First-principles data

Task: estimate the G₀W₀@PBE result for thallous chloride [Pm-3m, No. 221] (on the r2SCAN+rVV10 structure).
Answer: calculated direct band gap 3.32 eV
Experimentally, it has a smallest direct gap of 3.41 eV (CsCl structure, 4.2 K, X6+ to X6-).

Q: What does r²SCAN+D3 give for DyFeO3 [Pnma] (remark: 4f levels left out)?
A: The calculated direct band gap is 1.63 eV.
Measurements on DyFeO3 (Pnma) find a band gap of 2.1 eV (nanostructure).

Q: What does PBE0 give for caesium bismuth telluride [C2/m, No. 12] (on the r2SCAN+rVV10 structure)?
A: The calculated direct band gap is 1.27 eV.
In experiments on it, the band gap is 0.1 eV (approximate value).

Q: What does HSE06 with spin-orbit coupling give for cadmium tetraphosphide [P2<sub>1</sub>/c, No. 14] (on the r2SCAN structure)?
A: The calculated direct band gap is 1.21 eV.
As measured, CdP4 (P21/c) has a band gap of 0.91 eV.